Calculated properties

[DFT-r2SCAN] Cu3ZnAl2 (Imma), -2.4% biaxial strain in the (001) plane: a-axis length = 4.033 Å, length of lattice vector b = 5.808 Å, cell length c = 12.60 Å, D_calc = 6.979 g/cc, nearest-neighbor distance averaged over all atoms = 2.481 Å, shortest center-to-vertex distance in the Zn coordination polyhedron = 2.498 Å
[DFT-r2SCAN] In6S7 (P2_1/m), [010] axis strained uniaxially by -1.6%: a-axis length = 9.196 Å, length of lattice vector b = 3.846 Å, cell length c = 17.48 Å, D_calc = 5.012 g/cc, nearest-neighbor distance averaged over all atoms = 2.608 Å, shortest center-to-vertex distance in the In coordination polyhedron = 2.542 Å [observed: In6S7 (P21/m): a = 9.088 Å (on the paper's own axes)]
[DFT-r2SCAN] RuV5Ge2 (P-4m2): a-axis length = 4.706 Å, cell length c = 4.758 Å, D_calc = 7.895 g/cc, nearest-neighbor distance averaged over all atoms = 2.420 Å, shortest center-to-vertex distance in the Ge coordination polyhedron = 2.619 Å, longest Ge bond length in the first coordination shell = 2.693 Å
[DFT-r2SCAN] NbMoN2 (P-3m1): a-axis length = 2.890 Å, cell length c = 5.752 Å, D_calc = 8.656 g/cc, nearest-neighbor distance averaged over all atoms = 2.194 Å
[DFT-r2SCAN] Pb5S2SeTe2 (I4mm), biaxial ε∥ = +3%, (110) plane: a-axis length = 4.471 Å, cell length c = 33.01 Å, D_calc = 7.224 g/cc, nearest-neighbor distance averaged over all atoms = 2.924 Å, shortest center-to-vertex distance in the Te coordination polyhedron = 3.095 Å, longest Te bond length in the first coordination shell = 3.802 Å
[DFT-HSE06] MgSr3Ba4Ge4 (Pm), biaxial ε∥ = +1.5%, (001) plane: a-axis length = 8.644 Å, length of lattice vector b = 5.202 Å, cell length c = 9.404 Å, D_calc = 4.427 g/cc, nearest-neighbor distance averaged over all atoms = 3.223 Å, shortest center-to-vertex distance in the Ge coordination polyhedron = 2.931 Å
[DFT-r2SCAN] TiCoPtAl (I-4m2): a-axis length = 3.929 Å, cell length c = 7.026 Å, D_calc = 10.07 g/cc, nearest-neighbor distance averaged over all atoms = 2.635 Å
[r2SCAN+D3(BJ)] C8H6BrN3O2 (P-1), biaxial ε∥ = +1.2%, (001) plane: a-axis length = 4.749 Å, length of lattice vector b = 9.623 Å, cell length c = 9.582 Å, D_calc = 1.958 g/cc, nearest-neighbor distance averaged over all atoms = 1.215 Å, shortest center-to-vertex distance in the Br coordination polyhedron = 1.895 Å
[DFT-r2SCAN] PtCo3Fe3Mn (Pmm2), biaxial ε∥ = +0.8%, (010) plane: a-axis length = 2.879 Å, length of lattice vector b = 4.147 Å, cell length c = 8.324 Å, D_calc = 9.929 g/cc, nearest-neighbor distance averaged over all atoms = 2.477 Å, shortest center-to-vertex distance in the Co coordination polyhedron = 2.377 Å
[DFT-PBEsol] cubic perovskite CuLaO3: a-axis length = 3.821 Å, D_calc = 7.457 g/cc, nearest-neighbor distance averaged over all atoms = 2.069 Å
[DFT-r2SCAN] Co4Y2Si3P (P4mm): a-axis length = 3.868 Å, cell length c = 9.536 Å, D_calc = 6.155 g/cc, nearest-neighbor distance averaged over all atoms = 2.391 Å, shortest center-to-vertex distance in the P coordination polyhedron = 2.217 Å, longest P bond length in the first coordination shell = 2.458 Å
[DFT-r2SCAN] HgCu2SiSeTe3 (Cm), Cm site ordering, fraction of unlike pairs = 67%: a-axis length = 8.561 Å, length of lattice vector b = 8.587 Å, cell length c = 7.162 Å, D_calc = 6.377 g/cc, nearest-neighbor distance averaged over all atoms = 2.494 Å
[DFT-r2SCAN] Ru2CaS5O (Cm), [100] axis strained uniaxially by +1%: a-axis length = 6.374 Å, length of lattice vector b = 10.56 Å, cell length c = 4.479 Å, D_calc = 4.614 g/cc, nearest-neighbor distance averaged over all atoms = 2.148 Å, shortest center-to-vertex distance in the Ca coordination polyhedron = 2.231 Å
[DFT-HSE06] Ge6SSe3Te2 (P3m1), biaxial ε∥ = +3%, (0001) plane: a-axis length = 4.107 Å, cell length c = 20.30 Å, D_calc = 5.374 g/cc, nearest-neighbor distance averaged over all atoms = 2.723 Å, shortest center-to-vertex distance in the Ge coordination polyhedron = 2.625 Å, εzz (z normal to the (0001) plane) = -3.412 %
[DFT-r2SCAN] AlIn3P2Sb2 (Amm2), [100] axis strained uniaxially by -2%: a-axis length = 4.259 Å, length of lattice vector b = 8.620 Å, cell length c = 12.40 Å, D_calc = 4.939 g/cc, nearest-neighbor distance averaged over all atoms = 2.565 Å, shortest center-to-vertex distance in the P coordination polyhedron = 2.442 Å
[DFT-r2SCAN] Zn2Cd3Se2Te3 (R3m): a-axis length = 4.389 Å, cell length c = 53.87 Å, D_calc = 5.592 g/cc, nearest-neighbor distance averaged over all atoms = 2.630 Å, shortest center-to-vertex distance in the Zn coordination polyhedron = 2.452 Å, longest Zn bond length in the first coordination shell = 2.672 Å